Computed values

1. Ta2Ba6O11 [#8]: DFT-r2SCAN density 6.62 g/cm³, cohesive energy of the solid 6.23 eV atom⁻¹ [experimental value: Ta2Ba6O11 (face-centered cubic, Fm-3m): density 6.79 g/cm³ (pycnometry)]
2. CaSr2TeO6 [#12]: DFT-r2SCAN calculated bandgap energy 4.29 eV [experimental value: CaSr2TeO6 (monoclinic double perovskite, P21/c): band gap 3.75 eV (ceramic, UV-vis diffuse reflectance)]